First-principles data

Calculations on the (100) face of Ge3Si2C (space group Imm2) (9.1 Å thick layer) with r2SCAN meta-GGA yield a computed energy band gap of 0.16 eV.
With DFT (PBE), we obtain for KCrS2 (space group R-3m) a computed energy band gap of 1.22 eV.
Calculations on the (010) face of GeSi3C (space group Cm) (7.1 Å thick layer) with DFT (PBEsol) (remark: doubtful: the gap is so narrow that the bands may be crossed or inverted) yield a computed energy band gap of 0.08 eV.
When NaBr (Fm-3m) is measured, the band gap is 7.5 eV (rock-salt, approximate). With HSE06@PBE, we obtain for rock-salt sodium bromide a computed energy band gap of 5.17 eV.
Experiment gives BN (P-6m2) an optical gap of 5.83 eV (film, 1 layer, UV-vis absorption). With DFT-LDA, we obtain for an atomically thin sheet of boron nitride (BN) (space group P-6m2) (2-layer stack) a computed energy band gap of 4.30 eV.
With r2SCAN meta-GGA, we obtain for Rh4MgCaO8 (space group F-43m) a computed energy band gap of 1.45 eV.
Calculations on Bi2P2Te2S (space group P2/m) with AM05 yield a computed energy band gap of 0.00 eV.
With WC, we obtain for AlGa2P3 (space group P3m1) a computed energy band gap of 1.51 eV.
When AlSb (F-43m) is measured, the band gap is 1.58 eV (zincblende, 300 K). With GW (G0W0@PBE), we obtain for B3 aluminum antimonide a computed energy band gap of 1.64 eV.
With vdW-DF-cx, we obtain for an atomically thin sheet of Zr3Hf2S10 (space group C2/m) (1 layer thick) a computed energy band gap of 1.14 eV.
Calculations on the (001) face of scheelite strontium tungstate (space group I41/a) (5.9 Å thick layer) with HSE06@PBE yield a computed energy band gap of 6.43 eV.
With DFT (PBE), we obtain for the (11-20) face of Co2NiSiGe (space group P-6m2) (5.7 Å thick layer) a computed energy band gap of 0.00 eV.
With PW91, we obtain for a (001) surface slab of dicopper antimonide (Cu2Sb) (thickness ≈ 12 Å) a computed energy band gap of 0.00 eV.
With r²SCAN+rVV10, we obtain for an atomically thin sheet of PbSrPI (space group R3m) (2-layer stack) a computed energy band gap of 0.00 eV.
With rev-vdW-DF2, we obtain for an atomically thin sheet of SnTaS3Se (space group Pm) (1 layer thick) a computed energy band gap of 0.00 eV.
Experimentally, bulk Sb2Te3 (rhombohedral, R-3m) has a band gap of 0.3 eV. Calculations on an atomically thin sheet of antimony tritelluride (Sb2Te3) (space group R-3m) (3-layer stack) with HSE03 yield a computed energy band gap of 0.38 eV.